GaCa₄Li in F4̄3m by r2SCAN meta-GGA => theoretical density 1.93 g/cm³, energy relative to competing phases 27 meV/atom, cohesive energy 2.33 eV/atom, Fermi-level density of states 0.71 per eV per atom
Li2ZrN2 in P-3m1 by HSE06 hybrid DFT => calculated min. direct gap 3.55 eV, calculated electronic band gap Eg with SOC included 2.76 eV
Cu₄La₃Si₄(013) surface in Immm by r2SCAN meta-GGA => work function φ 3.0 eV
GaCu₂BSe₄ in I4̄, neutral missing Cu atom (VCu) by r2SCAN meta-GGA => change in net spin moment caused by a single vacancy 0.00 μ_B
TiV2O6 in Cm by r²SCAN+U+rVV10 => highest magnetic moment on any atom 0.77 μ_B, magnetisation μ0M 0.00 T, magnetic energy difference ΔE = E_other − EFM (lowest-energy other order) -3 meV per magnetic atom
spinel CdIn2O4 in Fd-3m by DD-r²SCANH with spin-orbit coupling => minimum direct energy gap less the fundamental gap with the dielectric-dependent hybrid DD-r²SCANH 0.08 eV
SrSn(PO4)2 in C2/m by r²SCAN+rVV10 => magnetic moment per atom 0.0 Bohr magnetons per atom
chalcopyrite MgGeSb₂ by r2SCAN meta-GGA => enthalpy of formation -0.1 eV/atom
Hf3Sn2 in P4/mbm, (221) surface by r2SCAN meta-GGA => surface energy per unit area 1.4 J m⁻²
Al₃Ru in P4₂/mnm by HSE06 hybrid DFT => calculated min. direct gap 1.22 eV
GeIrO₄(100) surface in Cmmm by r2SCAN meta-GGA => non-dissociative H₂ adsorption energy with the r2SCAN functional -0.13 eV
ordered TiGe₀.₅Si₁.₅ in Pmmn, Si interstitial (Siᵢ) by r2SCAN meta-GGA => binding energy of a single interstitial Si atom -4.29 eV, volume occupied by a single inserted Si atom 20.3 Å³, net cell magnetic moment change ΔM for one added Si atom 0.00 μ_B
CrMnB2 in Amm2 by r2SCAN meta-GGA => magnetic moment per atom 0.0 Bohr magnetons per atom
InWTi₂ in Fm3̄m by r²SCAN+rVV10 => calculated band gap 0.0 eV
Ca3EuO4 in P4/mmm by r2SCAN meta-GGA => shear modulus G 77 GPa, E 188 GPa
CsCl-type CuSc(110) surface by RPBE => adsorption energy of intact O₂ (RPBE) -4.02 eV
Ca2LaRuO6 in Pc, (010) surface by r2SCAN meta-GGA => VBM depth below vacuum 5.4 eV
CaAl2Si2-type Mg₂BaAs₂(101̄1) surface in P3̄m1 by r2SCAN meta-GGA => VBM depth below vacuum 3.8 eV
In₃Te₄ in R3̄m by optB86b-vdW => atomic volume 31 Å^3/atom
Lu₆Ge₄O₁₇ in P2/c by HSE06 hybrid DFT => calculated band gap 5.4 eV
MnGe₂Te₄ in R3̄m by r²SCAN+U+rVV10 => enthalpy of formation -0.2 eV/atom
Al₁₃Ag₂ in P3̄m1 by r2SCAN meta-GGA => theoretical density 3.89 g/cm³, energy relative to competing phases 11 meV/atom, cohesive energy 3.50 eV/atom, Fermi-level density of states 0.34 per eV per atom
BaZrB₂O₆ in R3̄ by HSE06 hybrid DFT => atomic volume 13 Å^3/atom; vs observed: BaZrB2O6 (R3c): volume = 13.07 Å³/atom (diffraction)
Pd₈PbCa₇Te₈O₄₈ in P3̄ by r²SCANh => theoretical density 5.56 g/cm³, energy relative to competing phases 3 meV/atom
SrAs₂O₆ in P3̄1m by derived from a search for surface states (r²SCAN) (remark: may differ on a face or cut of like energy) => semilocal Eg(surface)/Eg(bulk) 83 %
Cd3BeSe4 in I-42m by r²SCAN+rVV10 => magnetic moment per atom 0.0 Bohr magnetons per atom
KCu3Te2 in C2/m by HSE06 hybrid DFT => calculated min. direct gap 1.36 eV, calculated electronic band gap Eg with SOC included 1.27 eV
YLu₇Gd₈O₂₄ in P1̄ by r2SCAN meta-GGA => atomic volume 14 Å^3/atom
Co₃Zr₂Ge₄ in Cmce, spin polarisation off by r2SCAN meta-GGA => enthalpy of formation -0.5 eV/atom
CuNdSrS₃ in Pnma by r2SCAN meta-GGA => clamped-ion permittivity ε∞ computed with the r2SCAN functional 6.79
NbB₃ in C2/c, Re in dilute solid solution by r2SCAN meta-GGA => Re solution energy E_sol 0.28 eV, enthalpy of solution of Re at saturation 1.66 eV, Re-induced volume change per dopant atom -2.4 Å³
VNbO₅(001) surface in P4/nmm by r2SCAN meta-GGA => VBM depth below vacuum 9.0 eV